Computed values

Cs4SSe (P4/mmm, tetragonal) by DFT-PBEsol (remark: doubtful) => hole eff. mass (directional harmonic avg.) 1.991 m0
PbS2 (lead(IV) sulfide) (I4/mcm, tetragonal) by DFT-r2SCAN => volume 23.8 Å³ per atom
CaAgI5Br (P1, triclinic), in the unit cell of SrAgI5Br by DFT-r2SCAN (remark: doubtful: it relaxed to a cell whose proportions differ from the given one's by over 8%; without LO-TO splitting) => highest-frequency Γ mode without LO–TO splitting 180 cm^-1
Y2ZrN3 (P-3m1, trigonal), P = 16 GPa by HSE12s => theoretical band gap E_g 0.00 eV
Fe3PdC (Pm-3m) by SCAN => volume 11.5 Å³ per atom
SrZn3Si (I4mm, tetragonal) by DFT-PBEsol => resistivity ρ at 300 K 13.4 uOhm cm
YTaO4 (Cmc21) by OFR2 (remark: doubtful: it includes the strain energy of another functional's geometry) => formation energy -3.29 eV per atom [measured: YTaO4 (M' monoclinic, P2/c): formation enthalpy -2067 kJ/mol (powder, 298 K, oxide melt solution calorimetry with literature oxide enthalpies)]
RhAlF6 (R-3, rhombohedral) by HISS (remark: without LO-TO splitting) => highest-frequency Γ mode without LO–TO splitting 698 cm^-1
WS2O (P6/mmm, hexagonal) by HSE12s+SOC (remark: doubtful: the cell and its end members may not have kept one structure) => formation energy referenced to the P6/mmm phases of WO3 and WS3 10.57 meV per atom
Be4SO3 (Amm2, orthorhombic), +2% isotropic strain within the (001) plane by DFT-HSE06 => theoretical band gap E_g 4.32 eV
MgZnIn2F6 (Fm-3m, cubic) by DFT-r2SCAN => ρ 5.244 g/cm³, mean NN distance 2.204 angstrom, unit cell dimension a 8.188 angstrom, In-site bond length averaged over the 12 nearest neighbours 2.895 angstrom
Mg4ZnSe5 (I-4m2, tetragonal) by DFT-r2SCAN => electron band mass 0.20 m0
Ca2Au (I4/mmm) by DFT-PBEsol (remark: doubtful) => DOS within ~0.2 eV of E_F 0.744 states/eV per atom, mean carrier speed at the Fermi energy 4.999 10⁵ m/s
Rb2SrCd2O4 (C2/m, monoclinic), in the unit cell of Rb2BaCd2O4 by DFT-r2SCAN => static relative permittivity 10.5
Na5Sn2 (R-3m) by BEEF-vdW => volume 28.3 Å³ per atom
Zr3Al3Si2C4 (P-3m1, trigonal), in the unit cell of Ti3Al3Si2C4 by DFT-r2SCAN => mean NN distance 2.183 angstrom, mean first-shell distance at the Zr site 2.201 angstrom